Simulation summary

When trigonal ordered Hf0.5Ti0.5S2 (P-3m1, No. 164) (+2% (0001) biaxial strain, out-of-plane dimension fixed) is calculated with HSE06, the calculated smallest direct gap is 1.022 eV. When tetragonal samarium oxychloride (P4/nmm, No. 129) (under biaxial strain of +0.8% in the (110) plane) is calculated with PBEsol, the volume is 17.3 Å³/atom. As measured, unstrained SmOCl (P4/nmm) has a volume of 17.76 Å³/atom (diffraction). We ran PBE on monoclinic AlCu2O4Sc (C2/m, No. 12) (remark: doubtful) and found that its hole mass (harmonic mean over directions) is 1.083 m_e. We ran PET-OMat-S (machine-learned potential) on TaAl5 (R-3c) (+0.75% uniaxial strain along [0001]) and found that its volume is 16.4 Å³/atom. When trigonal ordered MoSe0.5Te1.5 (P3m1, No. 156) ([11-20] axis strained uniaxially by -1%) is calculated with PBE+D3(BJ), the lowest optical phonon at the zone centre (negative if imaginary) is 30.89 cm⁻¹. We ran r²SCAN+SOC on cubic Ge4Pb3Si (P-43m, No. 215) (lattice fixed to that of Sn3SiGe4) and found that its density of states within about 0.2 eV of the Fermi level is 0.066 states/eV per atom. When rhombohedral ordered Hf1.5Zr0.5Mo0.5W0.5N3 (R3, No. 146) (under biaxial strain of -1.2% in the (0001) plane) is calculated with MACE-MPA-0 (machine-learned potential), the energy relative to the unstrained cell is 4.089 meV/atom and the mean in-plane stress, positive in tension is -4.883 GPa. When cubic perovskite PbSnO3 (Pm-3m) is calculated with PBE, the formation energy is -1.14 eV/atom. When WMoN2 (C2/m) (+1% uniaxial strain along [010]) is calculated with MACE-MPA-0 (machine-learned potential), the volume is 10.0 Å³/atom. We ran PBE on cubic perovskite cesium calcium fluoride (remark: without LO-TO splitting) and found that its highest zone-center phonon is 326 cm-1. When a two-dimensional crystal of ordered W0.5Mo0.5S2 (in-plane εxx = εyy = +0.75%) is calculated with PET-OMAD-S (machine-learned potential), the lowest optical phonon at the zone centre (negative if imaginary) is 140.1 cm⁻¹. We ran r²SCAN on trigonal ordered BeHg0.5Zn1.5S3 (P3m1, No. 156) and found that its volume is 18.8 Å³/atom. When orthorhombic CoFeNiPd (Pmmm, No. 47) is calculated with PBEsol, the magnetic moment is 1.38 μB/atom. Experiment gives Fe0.25Co0.25Ni0.25Pd0.25 (alloy, Fm-3m) a saturation moment per atom of 1.478 μB (magnetization isotherm at 50 K). When orthorhombic InO6PPb2 (Pmm2, No. 25) is calculated with rev-vdW-DF2, the formation energy is -1.66 eV/atom. We ran MACE-MPA-0 (machine-learned potential) on tetragonal AgCuS4Tl2 (I-4, No. 82) and found that its bulk modulus is 47 GPa. We ran r²SCAN on orthorhombic Ca2F2O (Cmmm, No. 65) (remark: doubtful) and found that its hole mass (harmonic mean over directions) is 2.659 m_e.